Calculated properties

tetragonal CdCsIBr2 (P4/mmm) by PET-OMAD-S (machine-learned potential) => formation energy -1.25 eV/atom
tetragonal Ni6PtMn (P4/mmm) by GGA-PBEsol => volume 11.2 Å³/atom
monoclinic Si2CGe (Cm), -1% biaxial strain in the (001) plane by GFN1-xTB (tight binding) => calculated band gap 0.00 eV
rhombohedral BiNbLi2O6 (R3) by MACE-MPA-0 (machine-learned potential) => lowest optical phonon at the zone centre (negative if imaginary) 101.7 cm⁻¹
trigonal GeSSe (P3m1) by optB88-vdW => volume 22.1 Å³/atom
monoclinic GaSc3Y2N6 (C2/m) by GGA-PBE => lowest optical phonon at the zone centre (negative if imaginary) -64.27 cm⁻¹, mean electronic relative permittivity 10.32
HfWO5 (I4mm) by rSCAN (remark: doubtful: it includes the strain energy of another functional's geometry) => formation energy -2.81 eV/atom
orthorhombic AlGa3P4 (Amm2), -2% biaxial strain in the (001) plane by GFN1-xTB (tight binding) => volume 21.7 Å³/atom
rhombohedral MoWS4 (R3m), -1.5% uniaxial strain along [1-100] by PBE+D3(BJ) => calculated band gap 0.83 eV; vs experiment: Mo0.5W0.5S2 (R3m): optical gap = 1.87 eV (nanostructure, 1 layer, 295 K, reflectance contrast)
TaNbCo4 (F-43m), +1% uniaxial strain along [001] by GGA-PBEsol => density of states within about 0.2 eV of the Fermi level 1.512 states/eV per atom, spin polarisation near the Fermi level -8.40 %, largest spin moment on one atom 0.204 μB, energy relative to the unstrained cell 1.032 meV/atom, uniaxial stress, positive in tension 2.843 GPa
tetragonal Fe2CuScS4 (P4/mmm), on the lattice of ScCuMn2S4 by GGA-PBE => net magnetic moment 0.52 μB/atom
trigonal Cu2AsBr (P3m1), +3% uniaxial strain along [11-20] by GGA-PBEsol => calculated band gap 0.00 eV